DFT-r2SCAN gives CsInTe2 (space group C2) (remark: without LO-TO splitting) a highest optical phonon frequency at Γ of 198 cm-1.
r²SCAN+rVV10 predicts that Ni3AgN (space group Pm-3m) has a density of states within about 0.2 eV of the Fermi energy of 0.713 states/eV per atom, a spin polarization ratio near the Fermi energy of -50.86 % and a highest spin moment of any atom of 0.365 Bohr magnetons.
HSEsol gives B2 CoZr (space group Pm-3m) (remark: not the ground state; without LO-TO splitting) a highest optical phonon frequency at Γ of 200 cm-1.
DFT-PBEsol predicts that Ti2N (space group P-31m) has an average volume per atom of 11.9 Å3/atom. Measurements on Ti2N (I41/amd) find a volume of 12.58 Å³/atom (diffraction).
HISS gives MoIr2CuAl4 (space group P4mm) a calculated E_gap of 0.00 eV.
DFT (LDA) gives InTlBi2 (space group I-42d) a calculated E_gap of 0.00 eV.
DFT-PBEsol predicts that ZnV2O6 (space group Amm2) (at p = 4 GPa) has a calculated E_gap of 1.46 eV. Experimentally, ZnV2O6 (C2/m) at ambient pressure has a band gap of 2.09 eV (powder, diffuse reflectance).
optB88-vdW gives ScAsSSe3 (space group P1) a lowest q = 0 optical phonon frequency ν_opt (minus sign if imaginary) of 42.48 cm-1.